## CdGa4As4S [R3m], on the lattice of ZnGa4As4S
HSE06 results
theoretical E_gap: 1.67 eV

## TiTa2C2 [Immm]
WC results
theoretical E_gap: 0.00 eV

## Rb3NbO4 [I4/mmm]
HSE06 results
theoretical E_gap: 1.04 eV

## Y2Pt2Ni [Immm]
r2SCAN+rVV10 results
theoretical E_gap: 0.00 eV

## ZnBiAsSe [R3m], on the lattice of ZnInAsSe
r2SCAN results
theoretical E_gap: 0.21 eV

## MgZn3S4 [P-43m], -3% biaxial strain in the (001) plane
PBEsol results
theoretical E_gap: 2.30 eV
observed: Zn0.75Mg0.25S (alloy, P63mc): band gap 3.95 eV (film, 300 K, optical transmission)

## NaIO3 [R3c]
RS-DDH results
theoretical E_gap: 5.00 eV

## CdSc3C [Pm-3m]
LDA results
theoretical E_gap: 0.00 eV

## CdSn2IBr5 [Cm]
LDA results
theoretical E_gap: 1.88 eV

## LuOI [P4/nmm]
LDA results
theoretical E_gap: 3.10 eV

## Mg3Au4Al [P4/mmm]
HSE06 results
theoretical E_gap: 0.00 eV

## tetragonal SiS2 [I-42d]
LC-ωPBE results
theoretical E_gap: 9.23 eV

## Pd2Ni3Sn2 [R-3m]
HISS+SOC results
theoretical E_gap: 0.00 eV

## Fr6H2BrCl3 [Cm]
HSE06 results
theoretical E_gap: 3.55 eV

## MgCdHgSe3 [Cm]
HSE06 results
theoretical E_gap: 1.54 eV

## ordered Zn2AsI0.5Br0.5 [I-4], +1.6% biaxial strain in the (100) plane
evGW0@r2SCAN results
theoretical E_gap: 2.41 eV

## Sc4N3 [I4/mmm]
optB88-vdW results
theoretical E_gap: 0.00 eV

## Al2NP [Cm], -3% uniaxial strain along [100], other dimensions held
r2SCAN results
theoretical E_gap: 0.54 eV

## Si3As4 [Fd-3m]
LDA results
theoretical E_gap: 0.00 eV

## Cu3VSe3Te [R3m], on the lattice of Cu3NbSe3Te
HSE06 results
theoretical E_gap: 1.56 eV

## CaCu2Zn2B [P4/mmm], on the lattice of CaRu2Zn2B
TPSS results
theoretical E_gap: 0.00 eV

## Ga2PSb [R3m], on the lattice of In2PSb
HISS results
theoretical E_gap: 0.00 eV

## K2AcSbSe4 [P2/m]
DSH results
theoretical E_gap: 2.17 eV

## chalcopyrite BeCN2 [I-42d]
HSE06 results
theoretical E_gap: 5.18 eV